Calculated properties

Within PET-OMAD-S (machine-learned potential), Cd₂Pb₃S₃Se₂ (Imm2, no. 44) is found to have a V/N of 31.9 Å³/atom.

Within PBEsol, Ta₂C (ditantalum carbide) (Fd3̄m, no. 227) is found to have a V/N of 13.6 Å³/atom. In the lab, Ta2C (P-3m1) shows a volume of 13.77 Å³/atom (293 K, diffraction).

CdZn3Se3Te (R3m) was studied in PBEsol, where its V/N equals 25.1 Å³/atom.

Zr₂Se (P6₃/mmc, no. 194) (ε_biax = +0.5% in the (112̄0) plane) was studied in r²SCAN, where its V/N equals 22.1 Å³/atom. In experiments on unstrained Zr2Se (Pnnm), the volume is 19.98 Å³/atom (diffraction).

Within HSE06, AgAu₃Br₃I (Cm, no. 8) is found to have a V/N of 38.8 Å³/atom.

ZrMoSe₄ (C2/m, no. 12) was studied in rVV10, where its V/N equals 23.4 Å³/atom.

Within LAK, La₃PdAl₃Si₂ (P6̄2m, no. 189) is found to have a V/N of 22.9 Å³/atom.

Rb₂ZrCl₂I₄ (C2/m, no. 12) was studied in PET-OMat-S (machine-learned potential), where its V/N equals 41.7 Å³/atom.

LaGe2TaO8 (I-4) was studied in r²SCAN, where its V/N equals 11.3 Å³/atom.

Within LDA, SrMg₂InSn (I4mm, no. 107) is found to have a V/N of 26.2 Å³/atom.

MgAl₂Se₄ (P4̄2m, no. 111) was studied in PET-MAD-S 1.6+D3(BJ) (machine-learned potential), where its V/N equals 24.7 Å³/atom.

Within r²SCAN, Ba2InO3Cl (P4/nmm) is found to have a V/N of 19.3 Å³/atom.

Within r²SCAN0, Ca3Sn2PbS6 (C2/m) is found to have a V/N of 24.2 Å³/atom.

ordered CdS₀.₂Te₀.₆Se₀.₂ (P1, no. 1) was studied in Stillinger-Weber (force field), where its V/N equals 30.7 Å³/atom.

Within r²SCAN, Y2CuAgSn (Amm2) (at 2 GPa) is found to have a V/N of 21.9 Å³/atom.

Within PBEsol, Sr₂SF₂ (I4/mmm, no. 139) is found to have a V/N of 19.0 Å³/atom.

Within OFR2, Zn4OTe2S (P-42m) is found to have a V/N of 20.9 Å³/atom.

ordered ZnGe₀.₅Si₀.₅N₂ (I4̄, no. 82) (ε_biax = -2% in the (001) plane) was studied in r²SCAN, where its V/N equals 10.6 Å³/atom.

Within BLYP, ScZnNiIn (F4̄3m, no. 216) is found to have a V/N of 17.1 Å³/atom.

Pd₂ZnAl (Fm3̄m, no. 225) was studied in r²SCAN, where its V/N equals 14.0 Å³/atom.

Cu₂NiSiSe₄ (Fmm2, no. 42) was studied in PBEsol, where its V/N equals 19.7 Å³/atom.

Within r²SCAN, AgCd₂GaTe₄ (I4̄2m, no. 121) (ε_biax = -0.5% in the (001) plane) is found to have a V/N of 32.8 Å³/atom.

ScGaCO (R3̄m, no. 166) was studied in r²SCAN, where its V/N equals 11.9 Å³/atom.

SrN (strontium mononitride) (C2/m, no. 12) was studied in SOGGA, where its V/N equals 20.7 Å³/atom.

Within LDA, Sc2SSe2 (Immm) (at 2 GPa) is found to have a V/N of 20.7 Å³/atom.

Within PBEsol, GdZn₂Al₂ (I4/mmm, no. 139) is found to have a V/N of 18.1 Å³/atom.

Within LDA, 4H-germanium is found to have a V/N of 22.6 Å³/atom. Experiment gives Ge (Fd-3m) a volume of 22.63 Å³/atom (diffraction).

Within PBEsol, BaGa₂SiIn (Fmm2, no. 42) is found to have a V/N of 23.2 Å³/atom.

ZnP₂ (zinc diphosphide) (P6₃/mmc, no. 194) was studied in r²SCAN, where its V/N equals 15.8 Å³/atom. When ZnP2 (P41212) is measured, the volume is 19.99 Å³/atom (diffraction).

Rh3Ni (P-6m2) was studied in LDA (remark: not the ground state; doubtful), where its V/N equals 12.6 Å³/atom.

Within LDA, hcp elemental gallium (P6₃/mmc, no. 194) is found to have a V/N of 17.2 Å³/atom. As measured, Ga (Cmcm) has a volume of 18.63 Å³/atom (220 K, diffraction).

Within PBEsol, MgCu₂B₂ (I4/mmm, no. 139) is found to have a V/N of 10.4 Å³/atom.